First-principles data

ScNb2Mn3 (No. 123) (at 8 GPa) was studied in HSE06 (remark: doubtful: the cells may be in different spin or electronic states, so their differences needn't come from the stated change), where its DOS near EF (about ±0.2 eV) equals 0.495 states/eV per atom, its spin polarization P close to the Fermi level equals -7.01 % and its maximum local spin moment equals 3.749 μ_B. In experiments on Sr3Fe2O5 (Immm) at ambient pressure, the ordered moment is 2.76 μB (for Fe, 1.4 K, neutron powder diffraction). Sr3Fe2O5 (No. 71) (at 4 GPa) was studied in r2SCAN, where its DOS near EF (about ±0.2 eV) equals 0.222 states/eV per atom, its spin polarization P close to the Fermi level equals -68.20 % and its maximum local spin moment equals 3.210 μ_B. CaMgIn (P4/nmm) (at 2 GPa) was studied in r2SCAN+SOC, where its DOS near EF (about ±0.2 eV) equals 0.382 states/eV per atom. Nb (No. 70) was studied in r2SCAN, where its DOS near EF (about ±0.2 eV) equals 1.072 states/eV per atom and its Fermi-surface average of vF equals 5.744 10⁵ m/s.